Simulation summary

PBEsol run on ordered In0.8Ga0.2P0.4Sb0.6 (space group C2) finished: lattice constant a = 3.097 Å, b-axis lattice constant = 39.04 Å, c-axis lattice parameter = 4.144 Å, density = 6.822 g cm⁻³, mean nearest-neighbor separation = 2.786 Å, β angle of the conventional unit cell = 111.7 °
rev-vdW-DF2 run on GeSi10C3 (space group R3m) finished: lattice constant a = 3.644 Å, c-axis lattice parameter = 61.99 Å, density = 2.722 g cm⁻³, mean nearest-neighbor separation = 2.111 Å
r2SCAN+rVV10 run on ReCl6 (space group P-31m), +2% biaxial strain parallel to (0001) finished: lattice constant a = 6.039 Å, c-axis lattice parameter = 5.411 Å, density = 3.876 g cm⁻³, mean nearest-neighbor separation = 2.286 Å, minimum distance from Re to its nearest neighbors = 2.286 Å, maximum distance from Re to its first-shell neighbors = 2.286 Å
r2SCAN run on TiTaRe3 (space group Fmm2), at 10 GPa finished: lattice constant a = 3.091 Å, b-axis lattice constant = 4.469 Å, c-axis lattice parameter = 21.68 Å, density = 17.47 g cm⁻³, mean nearest-neighbor separation = 2.644 Å, minimum distance from Ta to its nearest neighbors = 2.702 Å
r2SCAN run on Ti12HfIn3 (space group Imm2) finished: lattice constant a = 5.956 Å, b-axis lattice constant = 9.555 Å, c-axis lattice parameter = 10.24 Å, density = 6.254 g cm⁻³, mean nearest-neighbor separation = 2.913 Å, minimum distance from Hf to its nearest neighbors = 2.936 Å
r2SCAN+rVV10 run on ordered Mo0.75W0.25Te2 (space group Imm2), -0.75% biaxial strain parallel to (010) finished: lattice constant a = 3.520 Å, b-axis lattice constant = 28.53 Å, c-axis lattice parameter = 6.097 Å, density = 8.096 g cm⁻³, mean nearest-neighbor separation = 2.719 Å, minimum distance from Te to its nearest neighbors = 2.719 Å
HSE06+D3 run on Bi3SbS2Te4 (space group R3m), -2.4% biaxial strain parallel to (0001) finished: lattice constant a = 4.107 Å, c-axis lattice parameter = 62.05 Å, density = 7.273 g cm⁻³, mean nearest-neighbor separation = 2.933 Å, minimum distance from Te to its nearest neighbors = 2.982 Å, maximum distance from Te to its first-shell neighbors = 3.223 Å
PBEsol run on VAu2 (space group Cmcm) (remark: doubtful) finished: lattice constant a = 8.486 Å [expt.: a = 8.482, b = 4.81, c = 4.684 Å (diffraction, on the paper's own axes)]
r2SCAN run on BaLaFeO4 (space group I4mm) finished: lattice constant a = 3.912 Å, c-axis lattice parameter = 13.47 Å, density = 6.382 g cm⁻³, mean nearest-neighbor separation = 2.136 Å
r2SCAN run on IrRu5 (space group Cmmm), at 6 GPa finished: lattice constant a = 3.780 Å, b-axis lattice constant = 11.33 Å, c-axis lattice parameter = 3.778 Å, density = 14.32 g cm⁻³, mean nearest-neighbor separation = 2.662 Å, minimum distance from Ru to its nearest neighbors = 2.656 Å
r2SCAN run on YbFeIn5 (space group P4/mmm) (remark: not the ground state) finished: lattice constant a = 4.631 Å, c-axis lattice parameter = 7.492 Å, density = 8.300 g cm⁻³, mean nearest-neighbor separation = 2.893 Å
r2SCAN run on β-NbPt3 finished: lattice constant a = 4.898 Å, b-axis lattice constant = 5.571 Å, c-axis lattice parameter = 9.347 Å, density = 17.97 g cm⁻³, mean nearest-neighbor separation = 2.759 Å, β angle of the conventional unit cell = 100.6 ° [expt.: b = 5.537 Å (on the paper's own axes)]
r2SCAN run on Ta2TiSi2C5 (space group P3m1), 5 GPa finished: lattice constant a = 3.213 Å, c-axis lattice parameter = 13.55 Å, density = 7.210 g cm⁻³, mean nearest-neighbor separation = 1.963 Å, minimum distance from Ta to its nearest neighbors = 2.025 Å, maximum distance from Ta to its first-shell neighbors = 2.076 Å
r2SCAN run on Cu4Ag2PdIn3Sn2 (space group Pm), uniaxial [001] strain of +1% finished: lattice constant a = 7.591 Å, b-axis lattice constant = 4.344 Å, c-axis lattice parameter = 14.42 Å, density = 8.225 g cm⁻³, mean nearest-neighbor separation = 2.595 Å, minimum distance from Sn to its nearest neighbors = 2.549 Å
r2SCAN run on Ge2HgS2Te (space group P-3m1), at 3 GPa finished: lattice constant a = 3.954 Å, c-axis lattice parameter = 9.483 Å, density = 6.954 g cm⁻³, mean nearest-neighbor separation = 2.724 Å, minimum distance from S to its nearest neighbors = 2.669 Å, maximum distance from S to its first-shell neighbors = 2.773 Å
r2SCAN run on In2O3 (space group C2/m), -1.5% biaxial strain in the (001) plane finished: lattice constant a = 13.49 Å, b-axis lattice constant = 3.260 Å, c-axis lattice parameter = 8.409 Å, density = 7.615 g cm⁻³, mean nearest-neighbor separation = 2.128 Å, minimum distance from In to its nearest neighbors = 2.067 Å [expt.: unstrained In2O3 (bcc, Ia-3): density 7.18 g/cm³]
r2SCAN run on Pt2Pd3Si4 (space group P3m1), 2.5 GPa finished: lattice constant a = 3.586 Å, c-axis lattice parameter = 12.81 Å, density = 9.568 g cm⁻³, mean nearest-neighbor separation = 2.384 Å, minimum distance from Si to its nearest neighbors = 2.318 Å, maximum distance from Si to its first-shell neighbors = 2.551 Å
PBEsol run on TiCo4Ge3 (space group I4/mmm), 9 GPa finished: lattice constant a = 4.029 Å, c-axis lattice parameter = 11.23 Å, density = 9.136 g cm⁻³, mean nearest-neighbor separation = 2.428 Å, ⟨d⟩ from the Ge site to its 14 NNs = 2.618 Å
r2SCAN run on Cd7S3Te4 (space group R3m) finished: lattice constant a = 4.435 Å, c-axis lattice parameter = 76.19 Å, density = 5.350 g cm⁻³, mean nearest-neighbor separation = 2.665 Å
rev-vdW-DF2 run on MnS2 (space group P63mc), spins parallel finished: lattice constant a = 3.299 Å, c-axis lattice parameter = 11.07 Å, density = 3.791 g cm⁻³, mean nearest-neighbor separation = 2.322 Å [expt.: MnS2 (pyrite type (C2), Pa-3): density 3.465 g/cm³]
r2SCAN+D3(BJ) run on SbGaSe2Te (space group R3m), 4 GPa finished: lattice constant a = 3.872 Å, c-axis lattice parameter = 55.01 Å, density = 6.655 g cm⁻³, mean nearest-neighbor separation = 2.731 Å, minimum distance from Te to its nearest neighbors = 2.644 Å, maximum distance from Te to its first-shell neighbors = 2.891 Å
r2SCAN run on tetragonal U3Si finished: lattice constant a = 5.953 Å, c-axis lattice parameter = 8.544 Å, density = 16.28 g cm⁻³, mean nearest-neighbor separation = 2.860 Å, minimum distance from Si to its nearest neighbors = 2.977 Å, maximum distance from Si to its first-shell neighbors = 3.010 Å [expt.: a = 6.029, c = 8.697 Å (U3Si type, body-centered tetragonal), density 15.58 g/cm³ (body-centered tetragonal, X-ray diffraction)]
r2SCAN run on Ni6Cu5Al (space group Immm), uniaxial [010] strain of -2% finished: lattice constant a = 3.621 Å, b-axis lattice constant = 6.729 Å, c-axis lattice parameter = 10.83 Å, density = 8.770 g cm⁻³, mean nearest-neighbor separation = 2.458 Å, minimum distance from Ni to its nearest neighbors = 2.450 Å
PBEsol run on Mn2CoGe (space group P4/mmm), -3% biaxial strain parallel to (001) finished: lattice constant a = 3.468 Å, c-axis lattice parameter = 3.729 Å, density = 8.937 g cm⁻³, mean nearest-neighbor separation = 2.453 Å, minimum distance from Co to its nearest neighbors = 2.453 Å, maximum distance from Co to its first-shell neighbors = 2.546 Å
r2SCAN run on LuScTa2O8 (space group P2), +1.5% biaxial strain in the (100) plane finished: lattice constant a = 4.843 Å, b-axis lattice constant = 5.797 Å, c-axis lattice parameter = 5.258 Å, density = 7.992 g cm⁻³, mean nearest-neighbor separation = 1.971 Å, minimum distance from Sc to its nearest neighbors = 2.114 Å
r2SCAN run on C11b Ti2Pd, uniaxial [001] strain of +1.5% finished: lattice constant a = 3.086 Å, c-axis lattice parameter = 10.10 Å, density = 6.984 g cm⁻³, mean nearest-neighbor separation = 2.740 Å, minimum distance from Pd to its nearest neighbors = 2.740 Å, maximum distance from Pd to its first-shell neighbors = 2.740 Å [expt.: unstrained Ti2Pd (MoSi2 type, I4/mmm): a = 3.095 Å]
r2SCAN run on Sn3SeTe2 (space group C2/c) finished: lattice constant a = 7.633 Å, b-axis lattice constant = 13.34 Å, c-axis lattice parameter = 7.672 Å, density = 6.230 g cm⁻³, mean nearest-neighbor separation = 3.055 Å, β angle of the conventional unit cell = 109.6 °
r2SCAN+rVV10 run on Bi3SbTe6 (space group R-3m), at 6 GPa finished: lattice constant a = 4.230 Å, c-axis lattice parameter = 118.1 Å, density = 8.243 g cm⁻³, mean nearest-neighbor separation = 3.020 Å, minimum distance from Bi to its nearest neighbors = 3.004 Å, maximum distance from Bi to its first-shell neighbors = 3.163 Å
r2SCAN run on Sr2CaBN3 (space group P4/mmm) finished: lattice constant a = 3.722 Å, c-axis lattice parameter = 8.395 Å, density = 3.829 g cm⁻³, mean nearest-neighbor separation = 1.979 Å
r2SCAN run on Cd7S5SeTe (space group R3m), 6 GPa finished: lattice constant a = 3.849 Å, c-axis lattice parameter = 66.58 Å, density = 6.726 g cm⁻³, mean nearest-neighbor separation = 2.703 Å, minimum distance from Cd to its nearest neighbors = 2.672 Å, maximum distance from Cd to its first-shell neighbors = 2.926 Å
HSE06 run on ordered In0.8Al0.1Ga0.1P0.6Sb0.4 (space group C2) finished: lattice constant a = 6.071 Å, b-axis lattice constant = 30.40 Å, c-axis lattice parameter = 6.071 Å, density = 5.005 g cm⁻³, mean nearest-neighbor separation = 2.600 Å, β angle of the conventional unit cell = 90.30 °
r2SCAN+rVV10 run on SnZnO2 (space group P4mm) finished: lattice constant a = 3.875 Å, c-axis lattice parameter = 13.22 Å, density = 5.422 g cm⁻³, mean nearest-neighbor separation = 2.095 Å